crystal; symmetry; system; observed; theory; result
ScTe; P4/nmm; -; ScTe (P63/mmc): volume = 24.71 Å³/atom (293 K, diffraction); HISS; volume 26.0 Å³/atom
Ga2Al2PAs3; Amm2; -; -; PET-OMat-S (machine-learned potential); volume 22.9 Å³/atom
Ba4C3F; Pm-3m; -; -; DFT (LDA); formation energy 0.23 eV/atom
normal spinel Mg2TiO4; Fd-3m; -; -; SCAN+rVV10; calculated smallest direct gap 4.995 eV
Al5P4Sb; I-4; -3% biaxial strain in the (001) plane; -; DFT-PBEsol; "energy relative to the unstrained cell 15.17 meV/atom; mean in-plane stress, positive in tension -3.778 GPa"
HfZrAuCu; Cmm2; -; -; SevenNet-0 (machine-learned potential); volume 18.4 Å³/atom
NbB2; P63/mmc; -; NbB2 (P6/mmm): formation enthalpy = -251 kJ/mol, or -0.8671 eV/atom (298 K); DFT (LDA); formation energy -0.70 eV/atom
In3AlP3Sb; Cm; -; -; PET-OMat-S+D3(BJ) (machine-learned potential); volume 26.1 Å³/atom